Computed values

Within DFT-PBE, CoF2 in P42/mnm is found to have a formation energy of -1.73 eV/atom. Experiment gives it a formation enthalpy of -692 kJ/mol (single crystal, 298 K).
hexagonal Sc3In in P63/mmc was studied in DFT-r2SCAN, where its longitudinal elastic wave velocity equals 5.27 km s⁻¹, its transverse sound velocity vt equals 3.09 km s⁻¹ and its Debye temperature θD equals 357 K. Measurements on it find a Debye temperature of 343 K (from elastic constants, sound velocity).
bixbyite In2O3 in No. 206 was studied in HSEsol, where its cell length a equals 10.059 Å. In experiments on it, a = 10.118 Å (bcc cubic).
Li2In2GeS6 in Cc was studied in vdW-DF2, where its computed VBM–CBM gap equals 1.66 eV. Experiment gives it a band gap of 3.45 eV (powder).
Within SCAN, Na2SiO3 in No. 36 is found to have a cell length a of 10.466 Å, a b of 6.032 Å and a c of 4.767 Å. In experiments on it, a = 10.43, b = 6.02, c = 4.81 Å (diffraction, on the paper's own axes).
La3S4 in No. 220 was studied in revTPSS, where its net spin moment equals 0.00 μ_B/atom.
infinite-layer LaNiO2 was studied in LAK, where its orientation-averaged shear modulus G equals 70.2 GPa, its polycrystalline Young's modulus E equals 182 GPa, its Poisson's ratio (polycrystalline average) equals 0.295, its second-order elastic constant C11 equals 298 GPa, its second-order elastic constant C12 equals 138 GPa and its second-order elastic constant C13 equals 62.5 GPa.
Re2C in No. 194 was studied in DFT-HSE06, where its atomic volume equals 11.3 Å³ per atom.
zinc-blende AlAs in F-43m was studied in vdW-DF-cx, where its formation energy equals -0.48 eV/atom. Experiment gives it a formation enthalpy of -120 kJ/mol.
Within BEEF-vdW, Heusler Ni2VSn in Fm-3m is found to have a cell length a of 6.091 Å. In experiments on it, a = 6.035 Å (diffraction).
Within HSE06+D3, YNi2B2C in I4/mmm is found to have a cell length a of 3.506 Å and a c of 10.053 Å. Measurements on it find a = 3.526 Å (diffraction).
Within DFT-r2SCAN, orthorhombic SiP in Cmc21 is found to have a cell length a of 3.522 Å, a b of 20.532 Å and a c of 14.484 Å. In the lab, it shows a = 3.526, b = 20.563, c = 13.666 Å (single crystal, 293 K, single-crystal X-ray diffraction, on the paper's own axes).
ScCl3 in R-3 was studied in HSE06+D3, where its computed direct band gap equals 5.38 eV.
barium hexaferrite (BaFe12O19) was studied in DFT (LDA), where its formation energy equals -1.65 eV/atom.
Within r2SCAN+rVV10, FeGa3 in No. 136 is found to have an atomic volume of 15.4 Å³ per atom. As measured, FeGa3 (P42/mnm) has a volume of 16.07 Å³/atom (diffraction).
MoF5 in No. 12 was studied in OFR2, where its atomic volume equals 14.1 Å³ per atom. In the lab, it shows a volume of 14.65 Å³/atom (diffraction).
Within r2SCAN0, Reuss's bound, as under hydrostatic pressure, CuCrO2 in R-3m is found to have a compression modulus of 174 GPa. Experiment gives CuCrO2 (R-3m) a bulk modulus of 156.7 GPa (powder, high-pressure X-ray diffraction).
ilmenite FeTiO3 was studied in r2SCANh, where its orientation-averaged shear modulus G equals 70.4 GPa, its polycrystalline Young's modulus E equals 188 GPa, its Poisson's ratio (polycrystalline average) equals 0.337, its second-order elastic constant C11 equals 327 GPa, its second-order elastic constant C12 equals 173 GPa and its second-order elastic constant C13 equals 125 GPa.
SrCd2Sb2 in No. 164 was studied in DFT-PBE, where its formation energy equals -0.52 eV/atom.
Within r2SCAN0, HoFeO3 in No. 62 (remark: 4f moments left out) is found to have a spin contribution to the Fe magnetic moment of 4.06 Bohr magnetons. Measurements on it find an ordered moment of 4.6 μB (for Fe, 43 K).
calcite-type FeBO3 in No. 167 was studied in PBE+D3 (remark: D3 may have made this false; the highest polar mode's), where its long-wavelength transverse optical (TO) phonon frequency equals 1159 cm-1.
Within revPBE+D3, TlAgSe2 in No. 162 (remark: D3 may have made this false) is found to have a net spin moment of 0.00 μ_B/atom.
monoclinic CrS was studied in HSEsol, where its formation energy equals -1.03 eV/atom. Measurements on it find a formation enthalpy of -155.65 kJ/mol (monoclinic, 298 K).
TmAu3 in No. 59 was studied in optB88-vdW, where its formation energy equals -0.79 eV/atom.
Within r2SCAN+U, perovskite YTiO3 in Pnma (remark: with HSE06's ε∞) is found to have a highest Γ-point phonon frequency including LO-TO splitting of 698 cm-1.
brownmillerite-type Sr2Co2O5 in No. 46 was studied in optB86b-vdW, where its second-order elastic constant C33 equals 191 GPa, its second-order elastic constant C44 equals 46.1 GPa and its second-order elastic constant C66 equals 54.1 GPa.
Cs2Ag2TiS4 in P42/mcm was studied in DFT-HSE06, where its atomic volume equals 28.7 Å³ per atom. Experimentally, it has a volume of 27.35 Å³/atom (153 K, diffraction).
Within DFT (LDA), calcite CaCO3 in R-3c is found to have a formation energy of -2.58 eV/atom. When it is measured, the formation enthalpy is -1207 kJ/mol (marble (calcite), 298 K).
Co3Al2Si3O12 garnet was studied in rev-vdW-DF2, where its atomic volume equals 9.5 Å³ per atom. Experimentally, Co3Al2Si3O12 (Ia-3d) has a volume of 9.40 Å³/atom (diffraction).
LuRh2 Laves phase was studied in r2SCAN+D3, where its cell length a equals 7.380 Å. Experimentally, it has a = 7.404 Å (C15).
Ba3Ho2P4S16 in Pbcn (on the r2SCAN structure) was studied in CAM-B3LYP (remark: 4f levels left out), where its computed VBM–CBM gap equals 6.33 eV.
Mn7SiO12 in No. 142 was studied in HSEsol, where its atomic volume equals 10.1 Å³ per atom. When it is measured, the volume is 10.19 Å³/atom (diffraction).